Simulation summary

- AuHfZn₂ [Fm3̄m]: rSCAN density of states within about 0.2 eV of the Fermi level 0.501 states/eV per atom, mean Fermi velocity 4.733 10⁵ m/s
- Mg₂PbSeTe₂ [Cm]: PBEsol volume 34.2 Å³ per atom
- MgNaSb [F4̄3m]: WC lowest optical phonon at the zone centre (negative if imaginary) 182.1 cm⁻¹
- CuHf₂NZr [P4/mmm]: r²SCAN-L density of states within about 0.2 eV of the Fermi level 0.453 states/eV per atom
- BC₃Nb₂Ta₂W₄ [Cm]: PET-OMat-S (machine-learned potential) bulk modulus 254 GPa
- N₂W₃ [R3̄c]: rSCAN volume 11.5 Å³ per atom
- Ga₅NP₄ [Imm2], keeping the Al₅NP₄ lattice: r2SCAN mean distance to the nearest neighbour 2.197 Å, mean distance from the Ga site to its first shell of neighbours 2.233 Å
- BiFeO₆PbSr [F4̄3m], keeping the SrPbFeNbO₆ lattice: HSE06 lowest optical phonon at the zone centre (negative if imaginary) -176.8 cm⁻¹
- CGe₄Sn₃ [P3m1], at p = 1.5 GPa: r2SCAN change in volume -2.140 %
- Mg2Si [Fm-3m], -3.6% uniaxial strain along [001]: PBEsol+D3(BJ) energy relative to the unstrained cell 9.906 meV/atom, uniaxial stress, positive in tension -4.344 GPa
- Ag₂Br₂Cl₄InLi [P1], keeping the Na₂LiInBr₂Cl₄ lattice: r2SCAN calculated smallest direct gap 2.161 eV
- Ag3NbSe3Te [R3m]: r2SCAN static dielectric constant 6.1
- BCl [P42/nmc], at 1.5 GPa: HSE06+D3 lattice constant a 7.870 Å, lattice constant c 5.224 Å, density 1.899 g/cm³, mean distance to the nearest neighbour 1.692 Å, shortest distance from B to its first shell of neighbours 1.674 Å, longest distance from B to its first shell of neighbours 1.709 Å [expt.: BCl (P42/nmc) at ambient pressure: density 1.724 g/cm³ (single crystal, X-ray density, single-crystal X-ray diffraction); BCl (P42/nmc) at ambient pressure: a = 8.09, c = 5.45 Å (diffraction)]
- F₃W [C2/m]: r²SCAN+rVV10 volume 11.6 Å³ per atom
- CNTa₂ [Cmc2₁]: LDA formation energy -1.10 eV per atom
- Ga₄In₃Sb₇ [R3m]: r2SCAN density 5.543 g/cm³, mean distance to the nearest neighbour 2.695 Å, lattice constant a 4.466 Å, lattice constant c 76.77 Å, mean distance from the Sb site to its 4 nearest neighbours 2.739 Å